At the PET-OMat-S (machine-learned potential) level, Ga2CS (P63/mmc) shows a V/N of 13.5 Å3/atom.
According to PBE0@PBE, β-cristobalite SiO2 (I-42d, no. 122) has a calculated Eg (direct) of 8.391 eV. Measurements on SiO2 (P42/mnm) find an optical gap of 8.75 eV (single crystal, 290 K, optical absorption threshold).
According to WC, Sc4Ag3Rh (Im-3m) (remark: doubtful: it includes the strain energy of another functional's geometry) has a formation energy referenced to the Pm-3m phases of ScRh and ScAg of 36.30 meV atom⁻¹.
According to DFT-PBE, B2 CoAl (Pm-3m) has an elastic tensor component C44 of 141.2 GPa, a ν_VRH of 0.247, a longitudinal wave velocity of the polycrystalline aggregate of 7.281 km/s, a transverse sound velocity vt of the polycrystalline aggregate of 4.220 km/s and a θD from elastic constants of 616.3 K. In experiments on it, the Debye temperature is 630 K (calorimetric, adiabatic low-temperature calorimetry).
According to DFT (r2SCAN), ScPt2Sn (Fm-3m) (remark: without LO-TO splitting) has a highest Γ-point phonon frequency of 210 cm-1.
At the DFT (r2SCAN) level, gamma-TiAl (-1.5% biaxial strain in the (001) plane) shows a V/N of 15.8 Å3/atom.
At the PET-MAD-S 1.6 (machine-learned potential) level, trigonal Al2 Cu1 Pt1 (P3m1, no. 156) shows a compression modulus of 124 GPa.
According to DFT-PBEsol, chalcopyrite LiGaSe2 has an elastic tensor component C13 of 34.22 GPa, an elastic tensor component C33 of 53.04 GPa, an elastic tensor component C44 of 26.30 GPa, a ν_VRH of 0.308, a longitudinal wave velocity of the polycrystalline aggregate of 3.814 km/s and a transverse sound velocity vt of the polycrystalline aggregate of 2.007 km/s.
According to DFT (r2SCAN), hexagonal Na3Sb (P63/mmc, no. 194) (+2% biaxial strain in the (0001) plane) has an effective mass of electrons of 0.11 m_0.
According to DFT-PBEsol, AuCu2In (P-3m1) has a compression modulus of 116 GPa.
According to DFT-PBEsol, cubic Ba1 Li1 (Pm-3m, no. 221) has an electrical resistivity at 300 K of 41.1 μΩ-cm.
At the DFT (r2SCAN) level, fcc Tc shows a DOS near EF (about ±0.2 eV) of 1.040 states/eV per atom, an average Fermi velocity of 7.074 10⁵ m/s, a Hill-averaged shear modulus GH of 143.8 GPa, a modulus of elasticity (Hill average) of 374.8 GPa, an elastic tensor component C11 of 454.2 GPa and an elastic tensor component C12 of 249.9 GPa. As measured, Tc (hcp, P63/mmc) has a shear modulus of 124 GPa (polycrystal, 78 K) and a Young's modulus of 322 GPa (polycrystal, 298 K).